Computed values

With DD-r²SCANH, we obtain for C10H5ClO3 (P-1) (at 2 GPa) a computed energy band gap of 5.11 eV.

With HSE06, we obtain for Hg2 Se7 Zn5 (I-4m2) a computed energy band gap of 1.13 eV.

Calculations on beta-beryllium oxide (+3% biaxial strain in the (100) plane, other dimensions held) with DD-RSH-CAM yield a computed energy band gap of 10.76 eV. In experiments on unstrained BeO (wurtzite, P63mc), the band gap is 10.6 eV.

With PBEsol, we obtain for MgCdSSe (R3m) a computed energy band gap of 1.17 eV.

With DD-r²SCANH, we obtain for AlB4N5 (I-4) (+1.5% uniaxial strain along [001]) a computed energy band gap of 5.97 eV.

With N12, we obtain for N2 Si2 Ti3 V1 (P-3m1) a computed energy band gap of 0.00 eV.

With HSE06, we obtain for Ga1 In3 P3 Sb1 (Amm2) a computed energy band gap of 0.84 eV.

Calculations on C7H5NS5 (P-1) (-1.5% uniaxial strain along [100], other dimensions held) with PBEsol+D3(BJ) yield a computed energy band gap of 0.98 eV.

Calculations on C4H12Br4FeP (F-43m) (at 0.5 GPa) with LDA yield a computed energy band gap of 0.88 eV.

With r2SCAN, we obtain for Ga2 Ru1 Ti6 (P-62m) a computed energy band gap of 0.00 eV.

Calculations on Al1 Au4 Ga3 Zr4 (P-43m) (+1% uniaxial strain along [001]) with r²SCANh yield a computed energy band gap of 1.17 eV.

Calculations on Mg1 Pd6 Ta1 (P4/mmm) with PBEsol+SOC yield a computed energy band gap of 0.00 eV.